Simulation summary

| Crystal | Symmetry | Case | Functional | Remark | Bulk modulus [GPa] | experiment |
|---|---|---|---|---|---|---|
| LaNiO2 | P4/mmm | - | HSEsol | - | 170 | - |
| perovskite potassium trifluoronickelate | - | - | r2SCANh | - | 91 | bulk modulus = 83.41 GPa (perovskite, 298 K, isothermal, ultrasonic pulse) |
| rock-salt rubidium iodide | Fm-3m | - | vdW-DF-cx | - | 10 | bulk modulus = 10.6 GPa (rocksalt, 293 K) |
| α-tristrontium phosphate | R-3m | - | B3LYP | - | 84 | bulk modulus = 89.5 GPa (powder, room-temperature synchrotron XRD in multianvil press to 20 GPa) |
| B2 TiCo | Pm-3m | - | vdW-DF2 | - | 149 | bulk modulus = 154 GPa |
| MnWO4 | P2/c | - | r2SCAN+D3, under hydrostatic pressure | D3 may have made this false | 142 | bulk modulus = 131 GPa (single crystal, high-pressure single-crystal diffraction of Macavei and Schulz) |
| MAX-phase CGeV2 | - | - | revTPSS | - | 199 | bulk modulus = 165 GPa (MAX phase) |
| orthorhombic osmium diboride | - | - | optB88-vdW | - | 303 | bulk modulus = 365 GPa |
| rock-salt YbS | Fm-3m | - | RPBE | - | 52 | bulk modulus = 74 GPa |
| CsMnBr3 | P63/mmc | - | r2SCAN0 | - | 15 | - |
| rock-salt lithium fluoride | - | at the r2SCAN geometry | AFQMC, under hydrostatic pressure | in a supercell of 8 atoms, carried to the infinite crystal by the RPA | 70 | bulk modulus = 70 GPa (rocksalt, adiabatic) |
| BeTe | F-43m | - | rev-vdW-DF2 | - | 58 | bulk modulus = 66.8 GPa (zinc blende (B3), powder, 300 K) |
| orthorhombic potassium cyanide | Pmmn | - | rVV10, Reuss's bound, as under hydrostatic pressure | - | 19 | KCN (NaCl type, Fm-3m): bulk modulus = 14.3 GPa |
| ReB4 (rhenium tetraboride) | P6_3/mmc | - | r2SCAN | - | 323 | - |
| β-gallium monosulfide | - | - | r2SCAN+rVV10 | - | 36 | bulk modulus = 37 GPa |
| Be3Al2Si6O18 beryl | - | - | r2SCAN+D4 | - | 184 | bulk modulus = 176 GPa (beryl, single crystal, 298 K, adiabatic) |
| rutile (titanium(IV) oxide) | - | - | AM05 | - | 221 | bulk modulus = 211.5 GPa (rutile, adiabatic) |
| rock-salt europous oxide | - | - | LDA | - | 128 | bulk modulus = 92 GPa |
| O3-lithium cobalt dioxide | - | - | PBEsol, Reuss's bound at 300 K, on the crystal relaxed again in that | - | 142 | bulk modulus = 141 GPa (layered rhombohedral (O3), powder, 300 K, high-pressure synchrotron XRD) |
| L12 FeNi3 | Pm-3m | - | vdW-DF3-opt2 | - | 210 | - |
| YAlO3 | Pnma | - | HSE06+D3 | - | 220 | bulk modulus = 192 GPa (isothermal equation of state from diffraction to 8.8 GPa) |
| ZrSiO4 | I41/amd | - | BEEF-vdW | - | 201 | bulk modulus = 227 GPa (zircon, single crystal, linear P-V fit, static compression XRD) |
| scheelite-type zirconium orthogermanate | - | - | RPBE | - | 184 | bulk modulus = 238 GPa (high-pressure angle-dispersive powder X-ray diffraction) |
| AlO(OH) (aluminium oxide hydroxide) | Pmn2_1 | - | BLYP, Reuss's bound, as under hydrostatic pressure | - | 104 | bulk modulus = 162.9 GPa (single crystal, Brillouin scattering) |
| spinel zinc thiochromite | Fd-3m | - | rev-vdW-DF2 | - | 91 | bulk modulus = 96 GPa (300 K, synchrotron powder XRD in a diamond anvil cell with helium) |
| PrAlO3 | R-3c | - | PBEsol, Reuss's bound at 300 K, on the crystal relaxed again in that | - | 190 | - |
| Th3P4-type La3S4 | - | - | AM05 | - | 82 | bulk modulus = 74 GPa |
| antifluorite Mg2Ge | Fm-3m | - | HSE06+D3 | - | 61 | bulk modulus = 54.6 GPa (single crystal, from measured single-crystal elastic constants) |
| double hexagonal close-packed lanthanum metal | - | - | r2SCAN | - | 23 | bulk modulus = 28 GPa (hexagonal) |
| PbFeO(BO3) | Pnma | - | B3LYP, Reuss's bound, as under hydrostatic pressure | - | 48 | - |
| forsterite (dimagnesium silicate) | Pnma | - | HSE06 | - | 130 | bulk modulus = 129 GPa (olivine, adiabatic) |
| gamma-titanium monoaluminide | - | - | PBE+D3 | - | 124 | TiAl (γ, P4/mmm): bulk modulus = 111 GPa |